InGaAl2Sb4 (space group Cm, #8), [001] axis strained uniaxially by +0.5% by DFT (PBEsol) => E(ε) − E(0) 0.136 meV atom⁻¹, uniaxial tensile stress (negative in compression) 0.378 GPa
BaHfO2 (space group R3m, #160) by SCAN (remark: doubtful: the gap is so narrow that the bands may be crossed or inverted) => theoretical E_g 0.1 eV
cubic LaAlO3 by AM05 => V/N 11 A^3/atom [observed: volume = 11.08 Å³/atom (diffraction)]
CoNi2TiAl4 (space group Pmmm, #47) by DFT (PBE) => V/N 13 A^3/atom
Ni2CuSn (space group R3m), -2% biaxial strain in the (0001) plane by DFT (PBEsol) => V/N 13 A^3/atom [observed: unstrained Ni2CuSn (Fm-3m): volume = 13.05 Å³/atom (diffraction)]
MgCdZn2O4 (space group P3m1, #156), [1-100] axis strained uniaxially by -1% by DFT (PBEsol) => conduction-band effective mass 0.14 m_e
rock-salt SrTe (space group Fm-3m) by DFT (PBEsol) => theoretical E_g 1.7 eV [observed: smallest direct gap = 3.6 eV (optical spectroscopy)]
In4P2AsSb (space group P-4m2), at 4 GPa by DFT (PBE) => theoretical E_g 0.0 eV